DFT results

- Al3P2As (Cm): DFT-PBEsol bulk modulus B0 82 GPa
- BiCu3S3 (No. 148): MACE-MPA-0 (machine-learned potential) bulk modulus B0 49 GPa
- calcium selenogallate (No. 82): DFT-PBEsol bulk modulus B0 29 GPa
- InAl2Sb3 (No. 119): PET-MAD-S 1.6+D3(BJ) (machine-learned potential) bulk modulus B0 49 GPa
- Ca2TiSnO6 (No. 25): MACE-MPA-0 (machine-learned potential) bulk modulus B0 102 GPa
- elemental sodium (No. 229): r2SCAN+D3(BJ) bulk modulus B0 8 GPa; vs lab value: bulk modulus 6.8 GPa (300 K)
- SiMoO5 (No. 38): PET-OMAD-S (machine-learned potential) bulk modulus B0 219 GPa
- Ti2HfMoC4 (P2/m): PET-OMat-S (machine-learned potential) bulk modulus B0 265 GPa
- In2Ga2P3Sb (No. 38): PET-OMat-S (machine-learned potential) bulk modulus B0 56 GPa
- ScN (Fm-3m), on the lattice of NbN: AM05 bulk modulus B0 266 GPa; vs lab value: ScN (Fm-3m): bulk modulus 221 GPa (powder, synchrotron XRD in a diamond anvil cell to 53.9 GPa)
- Y4Al4Ge3Si (No. 38): PET-MAD-S 1.6 (machine-learned potential) bulk modulus B0 82 GPa
- lead monoselenide (No. 194): rev-vdW-DF2 bulk modulus B0 48 GPa; vs lab value: PbSe (rock salt, Fm-3m): bulk modulus 47.9 GPa (298 K, high-pressure neutron powder diffraction)
- MoCo2 (No. 227): EAM (force field) bulk modulus B0 176 GPa
- AgCo (No. 187): DFT-PBEsol bulk modulus B0 157 GPa
- Sn4S5SeTe2 (No. 8): PET-OMAD-S (machine-learned potential) bulk modulus B0 34 GPa
- In2AlP3 (No. 156): DFT-PBEsol bulk modulus B0 72 GPa
- Sn2Ge3S5 (C2/m): MACE-MPA-0 (machine-learned potential) bulk modulus B0 54 GPa
- BaFe2ZrO6 (R3): SevenNet-0 (machine-learned potential) bulk modulus B0 120 GPa
- Hg7S4Se3 (No. 160): Stillinger-Weber (force field) bulk modulus B0 61 GPa
- PbSi2Ge3 (No. 119): MACE-MPA-0 (machine-learned potential) bulk modulus B0 52 GPa
- rutile SnO2 (P42/mnm): rigid-ion Morse (force field) bulk modulus B0 214 GPa; vs lab value: bulk modulus 205 GPa
- θ-tantalum(III) nitride (No. 187): DFT-PBE bulk modulus B0 339 GPa; vs lab value: bulk modulus 351 GPa (powder, in situ high-pressure X-ray diffraction)
- FeCoPdAu (No. 47): EAM (force field) bulk modulus B0 175 GPa
- TaNbN2 (P3m1): PET-OMAD-S (machine-learned potential) bulk modulus B0 298 GPa